Crystal & Space group & Functional & Remark & Volume [Å³ per atom] & expt. \\
\hline
ScMg3AlO6 & R3m & rigid-ion Morse (force field) & - & 11.2 & - \\
Hg1 Te1 & #194 & HISS & doubtful: it relaxed to a cell whose proportions differ from the given one's by over 8% & 35.9 & Hg1 Te1 (F-43m): volume = 33.85 Å³/atom (diffraction) \\